MnNiZn₆ in I4/mmm, No. 139; DFT (LDA) (remark: doubtful: it includes the strain energy of another functional's geometry); formation energy: -0.05 eV/atom
GaAl3P4 in Pmm2, +0.75% biaxial strain in the (100) plane; GAM; mean atomic volume: 20.8 Å³/atom
Ba₅YC₆ in C2/m, No. 12; MACE-MPA-0 (machine-learned potential); mean atomic volume: 24.6 Å³/atom
TiWRu₃Co₂Ni in I2₁2₁2₁, No. 24; MACE-MPA-0 (machine-learned potential); mean atomic volume: 13.1 Å³/atom
VCrP8 in C2; DFT (r2SCAN) (remark: doubtful: a missing or small moment may come from starting with too little spin, or none); mean atomic volume: 15.3 Å³/atom
ordered Hf₀.₅Ti₂.₅C₂ in P3m1, No. 156; OFR2; density of states within about 0.2 eV of the Fermi energy: 0.322 states/eV per atom
silicon carbide (SiC) in P4̄m2, No. 115; SCAN+rVV10; mean atomic volume: 10.5 Å³/atom; vs experiment: SiC (R3m): volume = 10.35 Å³/atom (diffraction)
PdCu4Ga in F-43m; DFT (r2SCAN); mean atomic volume: 12.8 Å³/atom
In₂BN₃ in P3m1, No. 156; r²SCAN0; calculated smallest direct gap: 2.130 eV
C4H8N2O2Se in P-1; HSE06+D3; longest Se–X distance (X = first-shell neighbor): 1.931 Å
ZrSn₂S₄Se₂ in Cm, No. 8, +1.6% [010] uniaxial strain; rev-vdW-DF2; mean atomic volume: 24.4 Å³/atom
BaCu₂Al in R3̄m, No. 166; SevenNet-l3i5 (machine-learned potential); mean atomic volume: 23.6 Å³/atom